Computed values

## GaIn6P7 (R3m)
DFT (PBE) results
remark: doubtful: it includes the strain energy of another functional's geometry
formation energy per atom: -0.23 eV per atom

## Ge4Ni3Pt (Pmc2_1), +4.5% uniaxial deformation along [100]
WC results
calculated Eg: 0.00 eV

## GaInTe2 (P6_3mc)
PET-OMAD-S+D3(BJ) (machine-learned potential) results
formation energy per atom: -0.21 eV per atom

## Mo4MnFeB4 (P4/m), +2% biaxial strain in the (001) plane
SevenNet-0 (machine-learned potential) results
cell volume per atom: 10.7 Å3/atom

## CN2Nb4 (I4/mmm), biaxially strained by +0.75% in the (001) plane
DFT (r2SCAN) results
cell volume per atom: 12.3 Å3/atom

## O8Si3Zr (P3)
SevenNet-l3i5 (machine-learned potential) results
cell volume per atom: 19.0 Å3/atom

## rocksalt sodium fluoride
GW (G0W0 from PBE) results
calculated Eg: 10.91 eV
experiment: band gap 11.5 eV (approximate)

## Co2IrNiAs2 (P-62m), -2% biaxial strain in the (0001) plane
DFT (PBE) results
largest local magnetic moment (spin contribution): 0.574 μB
elastic strain energy: 4.130 meV per atom
average in-plane stress (tensile positive): -2.164 GPa

## Zn2SSe (P3m1), at 2 GPa
DFT (PBEsol) results
cell volume per atom: 20.3 Å3/atom

## Fe2SiP (Pmc21), spins alternating (100) planes
DFT (r2SCAN) results
remark: doubtful: it includes the strain energy of another functional's geometry
energy relative to the ferromagnetically initialized state: 77.54 meV per Fe atom

## Bi2S3Sb2SeTe2, two-dimensional crystal
AM05 results
remark: doubtful
E_vac − E_CBM: 4.18 eV

## GaSc5N6 (Amm2)
DFT (PBEsol) results
cell volume per atom: 12.8 Å3/atom

## Bi4GaIn3 (P-43m)
PET-OMat-S (machine-learned potential) results
formation energy per atom: 0.04 eV per atom

## AlN2Y (Pmmn)
MACE-MPA-0 (machine-learned potential) results
remark: without LO-TO splitting
top zone-centre optical mode: 598 cm-1

## CaH2O2 (P-3m1)
rev-vdW-DF2 results
elastic modulus C13: 12.63 GPa
elastic modulus C33: 48.15 GPa
elastic modulus C44: 13.28 GPa
ν_VRH: 0.247
experiment: C13 8.4 GPa (single crystal, Brillouin scattering), C33 33.6 GPa (single crystal, Brillouin scattering), C44 11.4 GPa (single crystal, Brillouin scattering), Poisson's ratio 0.23 (single crystal, Brillouin scattering)

## F6NiZr (Fm-3m)
DFT (r2SCAN) results
largest local magnetic moment (spin contribution): 1.810 μB